DFT results

[r2SCAN+rVV10] KScHf2O6 (Amm2, no. 38) (remark: doubtful): conduction-band effective mass = 2.24 m_0
[GGA-PBE] Ga2Te3 (Cc, no. 9) (remark: doubtful): conduction-band effective mass = 0.13 m_0; vs measured: Ga2Te3 (α, cubic, F-43m): electron mass = 0.39 m_e
[RPBE+D3] rock-salt RbF: conduction-band effective mass = 0.51 m_0
[GGA-PBE] HfZrO4 (P21/c) (remark: doubtful): conduction-band effective mass = 0.78 m_0
[r2SCAN meta-GGA] Al5GaN6 (P4/mmm, no. 123): conduction-band effective mass = 0.54 m_0
[r2SCAN meta-GGA] LaCuOS (P4/nmm, no. 129), (110) in-plane biaxial strain of +1.5%: conduction-band effective mass = 0.36 m_0
[GGA-PBE] BaCaOSe (P4/mmm, no. 123), external pressure of 3 GPa: conduction-band effective mass = 0.38 m_0
[DFT-LDA] MoSSe (P3m1, no. 156), +1.5% (0001) biaxial strain, out-of-plane dimension fixed: conduction-band effective mass = 0.59 m_0
[GGA-PBEsol] NbVO5 (Cm), +1.6% biaxial strain in the (001) plane: conduction-band effective mass = 1.04 m_0
[PBE+D3] Si5GeN8 (Pm, no. 6) (remark: doubtful): conduction-band effective mass = 0.53 m_0
[DFT-LDA] Sr3PbTi2O9 (P4/mmm, no. 123): conduction-band effective mass = 0.31 m_0
[GGA-PBE] MgZn3O4 (P3m1, no. 156), [0001] axis strained uniaxially by +2%: conduction-band effective mass = 0.21 m_0
[GGA-PBEsol] BaSrHfSnO6 (P42/m, no. 84): conduction-band effective mass = 0.36 m_0
[GGA-PBEsol] cubic SrTiO3, [111] axis strained uniaxially by -3%: conduction-band effective mass = 0.52 m_0; vs measured: SrTiO3 (Pm-3m): electron mass = 1.5 mₑ (a cyclotron mass, at a low temperature, by quantum oscillations, on electron-doped single crystals)
[DFT-LDA] SnGe3O8 (C2/m, no. 12), with the lattice vectors of SnSi3O8: conduction-band effective mass = 0.34 m_0
[PBE+D3] AlB5N4P2 (Amm2, no. 38), external pressure of 4.5 GPa: conduction-band effective mass = 0.20 m_0
[MS2] olivine-type BeAl2O4: conduction-band effective mass = 0.40 m_0
[DFT-LDA] BiSbSTe2 (R3m), +1% biaxial strain in the (0001) plane (remark: doubtful: the gap is so narrow that the bands may be inverted): conduction-band effective mass = 0.10 m_0
[DFT-LDA] Pb2SnTiO6 (Fm-3m): conduction-band effective mass = 0.27 m_0
[optB86b-vdW] Sr3HfTi2O9 (P-3m1, no. 164): conduction-band effective mass = 0.60 m_0
[PBE+D3(BJ)] K3TeF (Pm-3m, no. 221), (001) in-plane biaxial strain of +1.2%: conduction-band effective mass = 0.28 m_0
[GGA-PBEsol] Ta3VO10 (Pm, no. 6), with the lattice vectors of Ta3NbO10: conduction-band effective mass = 2.79 m_0
[rSCAN] HfZr3O8 (Amm2, no. 38): conduction-band effective mass = 0.84 m_0
[r2SCAN meta-GGA] cubic RbPbCl3: conduction-band effective mass = 0.28 m_0
[GGA-PBEsol] cubic perovskite SrZrO3: conduction-band effective mass = 0.49 m_0
[r2SCAN meta-GGA] SnSiO4 (P63mc, no. 186): conduction-band effective mass = 0.51 m_0
[GGA-PBE] KLaTi2O6 (Amm2, no. 38): conduction-band effective mass = 0.99 m_0
[DFT-LDA] Pb2Se2VO8Cl (P21, no. 4), external pressure of 2 GPa: conduction-band effective mass = 2.00 m_0
[GGA-PBE] In3Ga2AlN6 (Cm): conduction-band effective mass = 0.09 m_0
[PBEsol+U] NaFeO2 (C2/m, no. 12) (remark: doubtful): conduction-band effective mass = 1.68 m_0
[GGA-PBE] Cd2SSe (P3m1), +2.4% biaxial strain in the (10-10) plane, other dimensions held: conduction-band effective mass = 0.07 m_0
[r2SCAN meta-GGA] MnTiO3 (R3c), +3% biaxial strain in the (0001) plane, other dimensions held (remark: doubtful): conduction-band effective mass = 2.32 m_0